DFT results

KNaLi2Se2 [P4mm]; PET-OMat-S (machine-learned potential) (remark: without LO-TO splitting); maximum zone-center phonon frequency (no LO-TO splitting): 372 cm⁻¹
CdCuO2 [P3m1]; rSCAN; net magnetic moment μ: 0.2 Bohr magnetons per atom
BiSbTe3 [P2/m], +1% axial strain in the [010] direction; PBE+D3; axial stress under uniaxial loading (tensile positive): 0.516 GPa
AlCu [Pm-3m], initial structure: CsCl type; r²SCAN (remark: doubtful: it includes the strain energy of another functional's geometry); heat of formation: -0.2 eV per atom; vs experiment: AlCu (η2, C2/m): formation enthalpy = -39.9 kJ/mol
CuO [P63mc]; PBEsol; C33: 278.7 GPa; C44: 18.28 GPa; Voigt-Reuss-Hill Poisson ratio ν_VRH: 0.437; polycrystalline P-wave velocity: 5.431 km s⁻¹; polycrystalline transverse sound velocity: 1.813 km s⁻¹; elastic-constant Debye temperature T_D: 276.0 K; vs experiment: CuO (C2/c): Poisson's ratio = 0.31 (polycrystal, measured elastic data extrapolated to full density), Debye temperature = 390 K (calorimetric, low-temperature heat capacity)
Ba2CuTeO6 [I4/m], on the lattice of Sr2CuTeO6; PBEsol; bulk modulus K: 141 GPa
Mn3Pt [P63/mmc], [1-100] axis strained by +4.5%, remaining dimensions unchanged; r²SCAN; density of states at the Fermi level: 0.465 states/eV per atom
SiTe2 [I-42d]; revPBE; cell volume per atom: 38 Å³ per atom
AlB3P4 [P-43m]; PET-OMat-S (machine-learned potential) (remark: without LO-TO splitting); maximum zone-center phonon frequency (no LO-TO splitting): 693 cm⁻¹
TaFePt [P-62m]; PBE; heat of formation: -0.3 eV per atom
CoNiSi4 [I41/amd], +0.8% uniaxial strain along [110]; MACE-MPA-0 (machine-learned potential); cell volume per atom: 13 Å³ per atom
CaPbTi2O6 [P4mm], [110] axis strained by +1.5%, remaining dimensions unchanged; PBE; directional harmonic mean hole mass ⟨1/m_h*⟩⁻¹: 0.559 m_0; E_strain: 1.648 meV/atom; axial stress under uniaxial loading (tensile positive): 2.744 GPa
AlInP2 [P4/mmm]; rVV10; heat of formation: -0.1 eV per atom
MgZnSi4O10 [Amm2]; PBE (remark: without LO-TO splitting); maximum zone-center phonon frequency (no LO-TO splitting): 878 cm⁻¹
VOSe [Cmmm], -2.4% axial strain in the [100] direction; PBEsol; cell volume per atom: 14 Å³ per atom
C54-TiSi2, under 5 GPa pressure; r²SCAN; cell parameter a: 4.732 Å; cell parameter along the b axis: 8.132 Å; cell length c: 8.450 Å; calculated density: 4.251 g/cc; average nearest-neighbor distance ⟨d_NN⟩: 2.506 Å; shortest bond length from Ti to its first coordination sphere: 2.523 Å; vs experiment: TiSi2 (Fddd): a = 4.8, b = 8.27, c = 8.55 Å (quoted from Rosenkranz and Frommeyer, on the paper's own axes); TiSi2 (Fddd) at ambient pressure: density = 4.043 g/cm³
2H-CaGe2, biaxial ε_∥ = +1%, (0001) plane; PBE; near-Fermi-level density of states (DOS, window half-width ≈ 0.2 eV): 0.119 states/eV per atom; E_strain: 1.610 meV/atom; average in-plane normal stress (+ tensile, − compressive): 1.044 GPa
CdZnSn2Sb4 [I-4], -1% axial strain in the [100] direction; PBE; cell length c: 13.05 Å; calculated density: 5.459 g/cc; average nearest-neighbor distance ⟨d_NN⟩: 2.751 Å; shortest bond length from Cd to its first coordination sphere: 2.834 Å; distance from Cd to its farthest first-shell neighbor: 2.835 Å; average strain perpendicular to the loading direction: 0.351 %
trigonal Mg3As2, biaxial ε_∥ = +1%, (10-10) plane; PBEsol; cell volume per atom: 21 Å³ per atom; vs experiment: unstrained Mg3As2 (Pn-3m): volume = 22.70 Å³/atom (diffraction)
K2CuBiBr6 [Fm-3m], using the K2CuBiI6 cell parameters; PBE; directional harmonic mean hole mass ⟨1/m_h*⟩⁻¹: 0.715 m_0
MgCdZnO3 [P3m1], biaxial ε_∥ = +2%, (11-20) plane; PBEsol (remark: doubtful); average high-frequency dielectric constant: 5.216; long-wavelength refractive index n_∞ averaged over polarisation directions: 2.284
MnFeO2 [I41/amd]; PBE (remark: doubtful); heat of formation: -1.0 eV per atom
Ta2Nb3N5 [P-6m2], biaxial ε_∥ = -2.25%, (0001) plane; PBE (remark: without LO-TO splitting); maximum zone-center phonon frequency (no LO-TO splitting): 630 cm⁻¹
ScGaN2 [R-3m]; r2SCAN+rVV10; bulk modulus K: 228 GPa
RbCoSiO4 [Pnma]; PBE+U; cell volume per atom: 16 Å³ per atom
FeCoNi [P3m1], -1% uniaxial strain along [0001]; PBEsol; cell parameter a: 2.463 Å; cell length c: 6.036 Å; calculated density: 9.082 g/cc; average nearest-neighbor distance ⟨d_NN⟩: 2.455 Å; shortest bond length from Co to its first coordination sphere: 2.451 Å; distance from Co to its farthest first-shell neighbor: 2.477 Å
wurtzite SiC, initially wurtzite; non-SCC DFTB (tight binding); structural energy difference relative to the R3m form: 12.11 meV/atom
KMnS2 [C2/c], +1.6% axial strain in the [100] direction; PBEsol; net magnetic moment μ: 0.5 Bohr magnetons per atom
Sr2HfNbO6 [P4/mmm]; MACE-MPA-0 (machine-learned potential); shear modulus (VRH average): 82.55 GPa; aggregate Young's modulus Y (VRH): 211.4 GPa; C11: 262.6 GPa; C12: 136.3 GPa; C13: 78.42 GPa; C33: 330.9 GPa
rock-salt PbSe [Fm-3m]; AM05; Voigt-Reuss-Hill Poisson ratio ν_VRH: 0.256; polycrystalline P-wave velocity: 3.299 km s⁻¹; polycrystalline transverse sound velocity: 1.890 km s⁻¹; elastic-constant Debye temperature T_D: 204.1 K; vs experiment: Poisson's ratio = 0.28, longitudinal speed of sound = 3220 m/s (NaCl type), transverse speed of sound = 1760 m/s (NaCl type), Debye temperature = 138 K (200 K, calorimetric)
Na3As [Fm-3m], -0.5% axial strain in the [110] direction; GW (G₀W₀@PBE); calculated direct band gap: 0.724 eV
GeSi7C7Sn [P3m1], -1% uniaxial strain along [0001]; GFN1-xTB (tight binding); near-Fermi-level density of states (DOS, window half-width ≈ 0.4 eV): 0.043 states/eV per atom; E_strain: 1.089 meV/atom; axial stress under uniaxial loading (tensile positive): -3.254 GPa